Computed values

* TaTiVSi6 (space group Fmm2): N12 cell volume per atom 13.7 Å3/atom
* WNb$_{5}$ intermetallic (space group Cmmm, orthorhombic): GGA-PBEsol cell volume per atom 17.1 Å3/atom
* ZrSn$_{2}$S$_{3}$Se$_{3}$ (space group P3m1, trigonal): rVV10 cell volume per atom 24.9 Å3/atom
* Mg$_{3}$TaRh$_{4}$ intermetallic (space group R$\bar{3}$m, rhombohedral): LDA cell volume per atom 14.5 Å3/atom
* V (space group Pm-3n): GGA-PBEsol cell volume per atom 13.2 Å3/atom [experiment: V (Im-3m): volume = 13.85 Å³/atom (300 K, diffraction)]
* Au3In2GaO6 (space group C2/m): r²SCAN cell volume per atom 13.8 Å3/atom
* titanium dioxide-II, +2.4% uniaxial strain along [010]: mBEEF cell volume per atom 10.3 Å3/atom [experiment: unstrained TiO2 (P42/mnm): volume = 10.39 Å³/atom (diffraction)]
* HfAg2 (space group P4/nmm): GGA-PBEsol cell volume per atom 18.3 Å3/atom
* Ag3P (space group Pmmn): r2SCAN-L cell volume per atom 17.4 Å3/atom
* SrZnInGa$_{2}$ intermetallic (space group C2, monoclinic): GGA-PBEsol cell volume per atom 21.7 Å3/atom
* lanthanum yttrium copper oxide (LaYCu$_{2}$O$_{4}$) (space group P$\bar{3}$m1, trigonal): r²SCAN cell volume per atom 16.7 Å3/atom
* ordered CuBTe$_{1.5}$S$_{0.5}$ (space group C2, monoclinic): PET-OMat-S (machine-learned potential) cell volume per atom 19.7 Å3/atom